formula, symmetry, observed, functional, remark, result
magnesium tetraboride, "Pnma, no. 62", -, r²SCAN, -, slope of Eg versus pressure 3.3 meV/GPa; theoretical V(dE_g/dV) -0.53 eV; theoretical direct-gap volume deformation potential aV -2.53 eV; bulk modulus 162 GPa
AlSb, F-43m, "pressure slope of the gap -15 meV/GPa (zincblende, indirect gap), bulk modulus 58 GPa (zincblende)", r2SCAN+rVV10, -, slope of Eg versus pressure -23.4 meV/GPa; theoretical V(dE_g/dV) 1.34 eV; theoretical direct-gap volume deformation potential aV -8.47 eV; bulk modulus 57.3 GPa
Sr6BiSb2As, "P21/c, no. 14", -, r2SCAN+rVV10, -, slope of Eg versus pressure 20.1 meV/GPa; theoretical V(dE_g/dV) -0.56 eV; theoretical direct-gap volume deformation potential aV -0.56 eV; bulk modulus 27.9 GPa
La3AgSnS7, "P63, no. 173", -, r²SCAN, -, slope of Eg versus pressure -0.5 meV/GPa; theoretical V(dE_g/dV) 0.03 eV; theoretical direct-gap volume deformation potential aV 0.07 eV; bulk modulus 60.6 GPa
K2Ga3, "I4/mmm, no. 139", -, r²SCAN, -, slope of Eg versus pressure 13.2 meV/GPa; theoretical V(dE_g/dV) -0.33 eV; theoretical direct-gap volume deformation potential aV -0.81 eV; bulk modulus 25.2 GPa
Sr7SnP6, "Ibam, no. 72", -, r2SCAN+rVV10, -, slope of Eg versus pressure 6.9 meV/GPa; theoretical V(dE_g/dV) -0.29 eV; theoretical direct-gap volume deformation potential aV -0.34 eV; bulk modulus 41.4 GPa
copper selenite, "Pbca, no. 61", -, r²SCAN, -, slope of Eg versus pressure -7.9 meV/GPa; theoretical V(dE_g/dV) 0.41 eV; theoretical direct-gap volume deformation potential aV 0.45 eV; d(log moment)/d(log volume) -0.07; bulk modulus 52.0 GPa
C8H7KO2Se, "P21/c, no. 14", -, r2SCAN+rVV10, -, slope of Eg versus pressure -44.5 meV/GPa; theoretical V(dE_g/dV) 0.61 eV; theoretical direct-gap volume deformation potential aV 0.54 eV; bulk modulus 13.8 GPa
henmilite Ca2Cu[B(OH)4]2(OH)4, P-1, -, r²SCAN, -, slope of Eg versus pressure -12.7 meV/GPa; theoretical V(dE_g/dV) 0.58 eV; theoretical direct-gap volume deformation potential aV 0.27 eV; bulk modulus 45.8 GPa
TbAgSe2, "I41md, no. 109", -, r²SCAN, 4f levels left out, slope of Eg versus pressure 4.0 meV/GPa; theoretical V(dE_g/dV) -0.21 eV; bulk modulus 52.2 GPa
Ga2MoO6, "P42/mnm, no. 136", -, r²SCAN, -, slope of Eg versus pressure 2.3 meV/GPa; theoretical V(dE_g/dV) -0.51 eV; theoretical direct-gap volume deformation potential aV -0.51 eV; bulk modulus 218 GPa
C9H10N2S, P-1, -, r2SCAN+rVV10, -, slope of Eg versus pressure -37.5 meV/GPa; theoretical V(dE_g/dV) 0.49 eV; theoretical direct-gap volume deformation potential aV 0.42 eV; bulk modulus 13.1 GPa
CeMgPa2O8, "I-4m2, no. 119", -, r²SCAN, -, slope of Eg versus pressure 26.9 meV/GPa; theoretical V(dE_g/dV) -5.28 eV; theoretical direct-gap volume deformation potential aV -5.28 eV; bulk modulus 196 GPa
AgH2As3O9, "P-1, no. 2", -, r²SCAN, -, slope of Eg versus pressure -21.1 meV/GPa; theoretical V(dE_g/dV) 0.86 eV; theoretical direct-gap volume deformation potential aV 0.97 eV; bulk modulus 40.6 GPa
YBi3V4O16, "C222, no. 21", -, r²SCAN, -, slope of Eg versus pressure -31.9 meV/GPa; theoretical V(dE_g/dV) 3.97 eV; bulk modulus 124 GPa
CaVSbO6, P-31c, -, r²SCAN, -, slope of Eg versus pressure 2.9 meV/GPa; theoretical V(dE_g/dV) -0.29 eV; theoretical direct-gap volume deformation potential aV -0.65 eV; bulk modulus 99.7 GPa
TlV3O8, P21/m, -, r²SCAN, -, slope of Eg versus pressure -160 meV/GPa; theoretical V(dE_g/dV) 4.44 eV; theoretical direct-gap volume deformation potential aV 4.44 eV; bulk modulus 27.8 GPa
pyroxene NaGe2VO6, -, -, r2SCAN+U, -, slope of Eg versus pressure 4.9 meV/GPa; theoretical V(dE_g/dV) -0.45 eV; theoretical direct-gap volume deformation potential aV -0.45 eV; d(log moment)/d(log volume) 0.10; bulk modulus 91.8 GPa
inverse spinel Mg2SnO4, Imma, -, r²SCAN, -, slope of Eg versus pressure 37.6 meV/GPa; theoretical V(dE_g/dV) -5.49 eV; theoretical direct-gap volume deformation potential aV -5.55 eV; bulk modulus 146 GPa
Ba2AlTaS6, "R-3m, no. 166", -, r²SCAN, -, slope of Eg versus pressure -30.8 meV/GPa; theoretical V(dE_g/dV) 1.91 eV; theoretical direct-gap volume deformation potential aV 1.91 eV; bulk modulus 61.8 GPa
ordered Ge0.4375Si0.5625, "Pm, no. 6", -, r²SCAN, -, slope of Eg versus pressure -19.4 meV/GPa; theoretical V(dE_g/dV) 1.67 eV; theoretical direct-gap volume deformation potential aV 1.52 eV; bulk modulus 86.1 GPa
Nb2Ir2GaBi, "I-42d, no. 122", -, r²SCAN, -, slope of Eg versus pressure -1.4 meV/GPa; theoretical V(dE_g/dV) 0.24 eV; theoretical direct-gap volume deformation potential aV 0.24 eV; bulk modulus 177 GPa
cubic cesium germanium bromide, "Pm-3m, no. 221", -, r2SCAN+rVV10, -, slope of Eg versus pressure -190 meV/GPa; theoretical V(dE_g/dV) 5.37 eV; theoretical direct-gap volume deformation potential aV 5.37 eV; bulk modulus 28.2 GPa
LiBC4O8, "Pnma, no. 62", -, r²SCAN, -, slope of Eg versus pressure -4.1 meV/GPa; theoretical V(dE_g/dV) 0.08 eV; theoretical direct-gap volume deformation potential aV 0.15 eV; bulk modulus 18.7 GPa
ordered AgTe0.5S1.5, "Cmc21, no. 36", -, r2SCAN+rVV10, -, slope of Eg versus pressure -23.7 meV/GPa; theoretical V(dE_g/dV) 0.70 eV; theoretical direct-gap volume deformation potential aV -1.89 eV; bulk modulus 29.6 GPa
SrRhAsO6, "P312, no. 149", -, r²SCAN, -, slope of Eg versus pressure 2.8 meV/GPa; theoretical V(dE_g/dV) -0.29 eV; theoretical direct-gap volume deformation potential aV -0.29 eV; d(log moment)/d(log volume) 0.09; bulk modulus 104 GPa
Y2ScAlO6, "P21/c, no. 14", -, r²SCAN, -, slope of Eg versus pressure 10.6 meV/GPa; theoretical V(dE_g/dV) -2.08 eV; theoretical direct-gap volume deformation potential aV -2.48 eV; bulk modulus 196 GPa
GdY7O12, I212121, -, r²SCAN, -, slope of Eg versus pressure 17.8 meV/GPa; theoretical V(dE_g/dV) -2.64 eV; theoretical direct-gap volume deformation potential aV -3.05 eV; d(log moment)/d(log volume) 0.02; bulk modulus 148 GPa
Cs2TlAlF6, "Fm-3m, no. 225", -, r²SCAN, -, slope of Eg versus pressure -32.6 meV/GPa; theoretical V(dE_g/dV) 1.41 eV; theoretical direct-gap volume deformation potential aV 0.54 eV; bulk modulus 43.2 GPa
C2AS, "P21, no. 4", "Ca2Al2SiO7 (alloy, P-421m): bulk modulus 106.1 GPa (synchrotron X-ray diffraction)", r²SCAN, -, slope of Eg versus pressure 31.5 meV/GPa; theoretical V(dE_g/dV) -3.40 eV; theoretical direct-gap volume deformation potential aV -3.75 eV; bulk modulus 108 GPa
FeInCrF6, "C2, no. 5", -, r2SCAN+U, -, slope of Eg versus pressure -5.5 meV/GPa; theoretical V(dE_g/dV) 0.19 eV; d(log moment)/d(log volume) 0.01; bulk modulus 35.3 GPa
Sm2SiO4Te, Pbcm, -, r²SCAN, 4f levels left out, slope of Eg versus pressure 8.3 meV/GPa; theoretical V(dE_g/dV) -0.98 eV; theoretical direct-gap volume deformation potential aV -0.98 eV; bulk modulus 119 GPa